Ag$_8$Hg$_{16}$In$_7$MoSe$_{32}$ (P1, #1)
functional: r²SCAN+rVV10
shear elastic modulus: 11 GPa
elastic modulus: 30 GPa

Dy$_3$S$_2$Cl$_5$ (Pnma, #62)
functional: r²SCAN+rVV10
shear elastic modulus: 24 GPa
elastic modulus: 63 GPa

C$_6$O$_3$N$_6$ (P2$_1$/c, #14)
functional: r²SCAN+rVV10
shear elastic modulus: 5 GPa
elastic modulus: 12 GPa

CoRu3 (P-6m2)
functional: r²SCAN
shear elastic modulus: 161 GPa
elastic modulus: 408 GPa

Mo$_2$C (P$\bar{3}$1m, #162)
functional: r²SCAN
shear elastic modulus: 154 GPa
elastic modulus: 398 GPa
observed: Mo2C (Pbcn): shear modulus 139 GPa (ultrasonic pulse-echo); Mo2C (phase not stated): Young's modulus 540 GPa

Ca6Sn2O (Fm-3m)
functional: r²SCAN
shear elastic modulus: 39 GPa
elastic modulus: 91 GPa

CaMgTi$_2$O$_6$ (P4$_2$/nmc, #137)
functional: r²SCAN
shear elastic modulus: 116 GPa
elastic modulus: 291 GPa

ScNbC2 (R-3m)
functional: r²SCAN
shear elastic modulus: 175 GPa
elastic modulus: 421 GPa

Dy2PtSn (P21/m)
functional: r²SCAN+rVV10
shear elastic modulus: 40 GPa
elastic modulus: 104 GPa

TiMn$_2$B$_4$ (Immm, #71)
functional: r²SCAN
shear elastic modulus: 220 GPa
elastic modulus: 506 GPa

Hf$_3$CBi (Cmcm, #63)
functional: r²SCAN
shear elastic modulus: 54 GPa
elastic modulus: 142 GPa

Ni4NdSi (Cmmm)
functional: r²SCAN
shear elastic modulus: 69 GPa
elastic modulus: 180 GPa

SmRh$_4$Sn$_6$ (I$\bar{4}$2m, #121)
functional: r²SCAN
shear elastic modulus: 54 GPa
elastic modulus: 142 GPa

LiMg$_2$GaTe$_4$ (I$\bar{4}$2m, #121)
functional: r²SCAN+rVV10
shear elastic modulus: 13 GPa
elastic modulus: 36 GPa

Nb$_2$BeGe (P2$_1$/m, #11)
functional: r²SCAN
shear elastic modulus: 120 GPa
elastic modulus: 296 GPa

L12 ScAl3 (Pm-3m)
functional: r²SCAN
shear elastic modulus: 80 GPa
elastic modulus: 188 GPa
observed: shear modulus 68 GPa (L1_2, 298 K), Young's modulus 166 GPa (L1_2, 298 K)

2H delafossite AgCoO$_2$
functional: r²SCAN+rVV10
shear elastic modulus: 58 GPa
elastic modulus: 158 GPa

Ca$_2$CuO$_2$Br$_2$ (I4/mmm, #139)
functional: r²SCAN+rVV10
shear elastic modulus: 32 GPa
elastic modulus: 78 GPa

K$_3$MnV$_2$O$_8$ (C2/m, #12)
functional: r²SCAN+U
shear elastic modulus: 32 GPa
elastic modulus: 80 GPa

Hf$_4$AlSi (I422, #97)
functional: r²SCAN
shear elastic modulus: 87 GPa
elastic modulus: 215 GPa

Sc$_4$AsTe$_3$ (Cmmm, #65)
functional: r²SCAN
shear elastic modulus: 41 GPa
elastic modulus: 104 GPa

Zr$_3$O$_3$N$_2$ (Cmcm, #63)
functional: r²SCAN+rVV10
shear elastic modulus: 74 GPa
elastic modulus: 196 GPa

Ag3TaTe4 (P-43m)
functional: r²SCAN
shear elastic modulus: 10 GPa
elastic modulus: 26 GPa

Bi2Mo3O12 (P21/c)
functional: r²SCAN
shear elastic modulus: 29 GPa
elastic modulus: 73 GPa